Calculated properties

Cs3As (P63cm), on the r2SCAN+rVV10 structure
functional: mBJ
calculated bandgap energy: 1.32 eV

paraelectric SbSI
functional: vdW-DF-cx
calculated bandgap energy: 1.49 eV
experiment: optical gap = 1.95 eV (paraelectric, 300 K, optical absorption edge)

NaCl-type CaSe, on the r2SCAN+rVV10 structure
functional: G0W0@HSE06
calculated bandgap energy: 4.12 eV
experiment: band gap = 3.85 eV (NaCl type, single crystal, 2 K, indirect, X conduction band to Gamma valence band)

K2Sn2S5 (#15)
functional: vdW-DF2
calculated bandgap energy: 1.01 eV
experiment: band gap = 2.36 eV (monoclinic)

AgBiP2S6 (#2), on the r2SCAN+rVV10 structure
functional: B3LYP
remark: it relaxed far from the starting structure
calculated bandgap energy: 2.33 eV
experiment: band gap = 1.7 eV (powder, 295 K, diffuse reflectance)

KEuPSe4 (P21/m)
functional: vdW-DF3-opt2
calculated bandgap energy: 0.00 eV
experiment: optical gap = 1.88 eV (at an unstated temperature)

cubic CsPbCl3 (Pm-3m), on the r2SCAN+rVV10 structure
functional: GLLB-SC
calculated bandgap energy: 3.40 eV

Ag2Nb(S2)(P2S6) (#62)
functional: r²SCAN+D4
calculated bandgap energy: 1.87 eV